Simulation summary

Task: estimate the DFT-r2SCAN result for WAg (Cmme).
Answer: a 3.154 angstrom, unit-cell parameter b 4.472 angstrom, cell parameter along the c axis 9.372 angstrom, theoretical density 14.66 g/cc, avg. NN distance r_NN 2.713 angstrom and minimum interatomic distance 2.690 angstrom

Task: estimate the DFT-r2SCAN result for the Al_Zn defect in Cu₄Zn₃ (R3̄) (x_Al = 8.33%).
Answer: a 10.90 angstrom, cell parameter along the c axis 5.026 angstrom, average distance from the dopant site to its 8 nearest neighbors 2.531 angstrom and per-atom volume change ΔV/V_0 0.203 %

Task: estimate the DFT-r2SCAN result for Pt5ZnAs (P4/mmm).
Answer: a 3.923 angstrom and cell parameter along the c axis 7.123 angstrom

Task: estimate the DFT-r2SCAN result for Ir substituting for Co (8-fold site) in Co3Cu2Al8 (Cmmm) (1 in 6).
Answer: a 8.075 angstrom, unit-cell parameter b 11.38 angstrom, cell parameter along the c axis 4.055 angstrom, average distance from the dopant site to its 8 nearest neighbors 2.515 angstrom and per-atom volume change ΔV/V_0 1.641 %

Task: estimate the DFT-r2SCAN result for Nb₂RuSi₂ (C2/m).
Answer: a 8.609 angstrom, unit-cell parameter b 8.609 angstrom and cell parameter along the c axis 4.082 angstrom

Task: estimate the DFT-r2SCAN result for the Cl_Te defect (next to 3 In) in AgIn₂Te₃I (Cm) (x_Cl = 8.33%).
Answer: a 14.74 angstrom, unit-cell parameter b 4.535 angstrom, cell parameter along the c axis 7.966 angstrom, average distance from the dopant site to its 3 nearest neighbors 2.801 angstrom and per-atom volume change ΔV/V_0 0.071 %

Q: What does DFT-r2SCAN give for Se substituting for P (site 1 of 4) in In3GaP2As2 (R3m) (1 in 12)?
A: The a is 4.189 angstrom, the cell parameter along the c axis is 82.09 angstrom, the average distance from the dopant site to its 4 nearest neighbors is 2.732 angstrom and the per-atom volume change ΔV/V_0 is 1.231 %.

Q: What does r2SCAN+D3(BJ) give for the Te_Se defect (next to 3 Pt) in HfPtS₂Se₂ (P3m1) (substituted fraction x = 1/8)?
A: The a is 3.671 angstrom, the cell parameter along the c axis is 11.50 angstrom, the average distance from the dopant site to its 3 nearest neighbors is 2.613 angstrom and the per-atom volume change ΔV/V_0 is 1.890 %.

Measurements on SmTl9Te6 (I4/m) find a = 8.865, c = 13.064 Å (295 K, powder X-ray diffraction).
Task: estimate the DFT-PBEsol result for SmTl9Te6 (I4/m).
Answer: a 8.741 angstrom and cell parameter along the c axis 13.10 angstrom

Q: What does DFT-r2SCAN give for MgSnFeF₆ (C2)?
A: The a is 5.264 angstrom, the unit-cell parameter b is 9.550 angstrom and the cell parameter along the c axis is 5.060 angstrom.

Task: estimate the DFT-r2SCAN result for the Ge_Ga defect in Hf₅Ga (Cmmm) (substituted fraction x = 1/6).
Answer: a 4.330 angstrom, unit-cell parameter b 13.37 angstrom, cell parameter along the c axis 4.293 angstrom, average distance from the dopant site to its 12 nearest neighbors 3.058 angstrom and per-atom volume change ΔV/V_0 -0.127 %

Q: What does DFT-r2SCAN give for the Ag_Cu defect in Pt₇Cu₂ (P3̄1m) (substituted fraction x = 1/6)?
A: The a is 4.748 angstrom, the cell parameter along the c axis is 6.798 angstrom, the average distance from the dopant site to its 12 nearest neighbors is 2.761 angstrom and the per-atom volume change ΔV/V_0 is 1.195 %.

Q: What does DFT-PBEsol give for MnNiCu₂ (P4/mmm)?
A: The a is 3.563 angstrom and the cell parameter along the c axis is 3.641 angstrom.

Task: estimate the DFT-PBEsol result for the I_Se defect (4-fold site) in beta-CuSe (substituted fraction x = 1/18).
Answer: a 3.903 angstrom, unit-cell parameter b 7.015 angstrom, cell parameter along the c axis 16.94 angstrom, average distance from the dopant site to its 4 nearest neighbors 2.644 angstrom and per-atom volume change ΔV/V_0 1.516 %

Q: What does DFT-r2SCAN give for BaPtGe₃ (Fmm2)?
A: The a is 6.480 angstrom, the unit-cell parameter b is 6.521 angstrom, the cell parameter along the c axis is 10.24 angstrom, the theoretical density is 8.443 g/cc, the avg. NN distance r_NN is 2.712 angstrom and the mean interatomic distance between platinum and its 5 nearest neighbouring atoms is 2.539 angstrom.

Q: What does r2SCAN+D3(BJ) give for the Ag_Te defect in h-GaTe (substituted fraction x = 1/16)?
A: The a is 4.051 angstrom, the cell parameter along the c axis is 16.77 angstrom, the average distance from the dopant site to its 3 nearest neighbors is 2.593 angstrom and the per-atom volume change ΔV/V_0 is -2.200 %.

Task: estimate the DFT-r2SCAN result for the Zn_Mg defect in MgRh₂Si (P4/mmm) (substituted fraction x = 1/8).
Answer: a 2.912 angstrom, cell parameter along the c axis 6.398 angstrom, average distance from the dopant site to its 14 nearest neighbors 2.845 angstrom and per-atom volume change ΔV/V_0 -0.473 %

Task: estimate the DFT-r2SCAN result for the N_O defect (4-fold site) in RhPt₂ZnO₆ (Cmmm) (substituted fraction x = 1/18).
Answer: a 7.115 angstrom, unit-cell parameter b 10.05 angstrom, cell parameter along the c axis 3.116 angstrom, average distance from the dopant site to its 4 nearest neighbors 2.114 angstrom and per-atom volume change ΔV/V_0 0.323 %

Task: estimate the DFT-r2SCAN result for the Mn_Cu defect in CuZrP₂ (P4/nmm) (substituted fraction x = 1/8).
Answer: a 3.599 angstrom, cell parameter along the c axis 9.341 angstrom, average distance from the dopant site to its 8 nearest neighbors 2.494 angstrom and per-atom volume change ΔV/V_0 0.333 %

Q: What does DFT-r2SCAN give for Sn₆AsTe₃S₂ (C2/m)?
A: The a is 7.429 angstrom, the unit-cell parameter b is 12.95 angstrom, the cell parameter along the c axis is 7.404 angstrom, the theoretical density is 6.110 g/cc, the avg. NN distance r_NN is 2.945 angstrom and the ∠(a, c) of the conventional cell is 109.7 deg.

Task: estimate the DFT-PBEsol result for the Ag_Sn defect (site 1 of 2) in BaSrSn₂Se₄ (P2/m) (substituted fraction x = 1/8).
Answer: a 7.574 angstrom, unit-cell parameter b 4.396 angstrom, cell parameter along the c axis 7.527 angstrom, average distance from the dopant site to its 6 nearest neighbors 3.080 angstrom and per-atom volume change ΔV/V_0 -0.748 %

Task: estimate the DFT-r2SCAN result for the Sc_Al defect (site 2 of 2) in D022 NbAl₃ (substituted fraction x = 1/27).
Answer: a 3.854 angstrom, cell parameter along the c axis 8.633 angstrom, average distance from the dopant site to its 12 nearest neighbors 2.876 angstrom and per-atom volume change ΔV/V_0 1.663 %

Q: What does DFT-r2SCAN give for CsRb4Br5 (Immm)?
A: The a is 4.943 angstrom, the unit-cell parameter b is 7.022 angstrom and the cell parameter along the c axis is 24.80 angstrom.

Task: estimate the DFT-r2SCAN result for the Te_Se defect in ordered ZnS₀.₂Se₀.₈ (I4̄) (substituted fraction x = 1/16).
Answer: a 8.904 angstrom, cell parameter along the c axis 5.632 angstrom, average distance from the dopant site to its 4 nearest neighbors 2.593 angstrom and per-atom volume change ΔV/V_0 1.202 %